crystal & space group & system & method & remark & result & measured \\
\hline
CsCl-type ZrRu & - & - & DFT (PBEsol) & - & bulk modulus 199 GPa & - \\
InBN$_2$ & #115 & - & MS2 & - & hole mass (harmonic mean over directions) 0.317 m_e & - \\
RuCoSi2 & P4/mmm & - & SCAN & - & density of states within about 0.2 eV of the Fermi level 0.404 states/eV per atom; mean Fermi velocity 4.197 10⁵ m/s & - \\
blue gold (AuIn$_2$) & - & - & PET-OMAD-S (machine-learned potential) & - & bulk modulus 68 GPa & - \\
zinc-blende AlP & #216 & at 1.5 GPa & PBEsol on HSE06 bands + SOC & - & electron mobility at 300 K (mean over directions) 551.9 cm²/(V s); hole mobility at 300 K (mean over directions) 97.99 cm²/(V s) & AlP (zincblende, F-43m) at ambient pressure: electron mobility = 80 cm²/(V s) (300 K, high purity) \\
L12 AgPt3 & Pm-3m & - & PET-OMAD-S (machine-learned potential) & - & shear modulus (Hill average) 64.84 GPa; Young's modulus (Hill average) 177.1 GPa; highest zone-centre vibration of the computed cell 202.4 cm⁻¹; energy of mixing from Pt and Ag in the Fm-3m structure 29.05 meV/atom; Poisson's ratio (Hill average) 0.365; longitudinal speed of sound in a polycrystal 4.025 km/s & - \\
TaNbB$_2$ & #187 & - & DFT (PBEsol) & - & lowest optical phonon at the zone centre (negative if imaginary) 182.1 cm⁻¹ & - \\
Ca3NSb & Pm-3m & - & PBEsol on HSE06 bands + SOC & - & electron mobility at 300 K (mean over directions) 189.9 cm²/(V s); electron mobility at 300 K (along the stress) 189.9 cm²/(V s); electron mobility at 300 K (across the stress, on average) 189.9 cm²/(V s); hole mobility at 300 K (mean over directions) 273.0 cm²/(V s); hole mobility at 300 K (along the stress) 273.0 cm²/(V s); hole mobility at 300 K (across the stress, on average) 273.0 cm²/(V s) & - \\
γ-TiAl & - & (001) in-plane biaxial strain of -3% & EAM (force field) & - & energy relative to the unstrained cell 19.23 meV/atom; mean in-plane stress, positive in tension -6.443 GPa & - \\
B4 MgSe & - & (0001) in-plane biaxial strain of -1% & GLLB-SC & - & hole mass (harmonic mean over directions) 0.689 m_e & - \\
InAlO3 & R3m & +2.4% biaxial strain in the (0001) plane, other dimensions held & DFT (PBEsol) & - & mean distance to the nearest neighbour 1.963 Å; shortest distance from In to its first shell of neighbours 2.188 Å; longest distance from In to its first shell of neighbours 2.216 Å & - \\
VPd$_2$ & #71 & same cell size and shape as TaPd$_2$ & DFT (PBEsol) & - & density of states within about 0.2 eV of the Fermi level 0.990 states/eV per atom; mean Fermi velocity 3.330 10⁵ m/s & - \\
HfNb3B8 & P6/mmm & - & DFT (PBEsol) & - & elastic Debye temperature 828.4 K & - \\
antifluorite Li2Te & Fm-3m & +2.4% uniaxial strain along [111], other dimensions held & PBE+D3 & doubtful & mean electron mass 0.31 electron masses & - \\
rock-salt MgS & Fm-3m & at 5 GPa & DFT (PBEsol) & - & mean electron mass 0.34 electron masses & - \\
cubic antiperovskite Ca$_3$NBi & - & - & DFT (PBEsol) & - & density 4.998 g/cm³; mean distance to the nearest neighbour 2.625 Å; lattice constant a 4.849 Å; mean distance from the Bi site to its 12 nearest neighbours 3.429 Å & a = 4.888 Å (powder X-ray diffraction) \\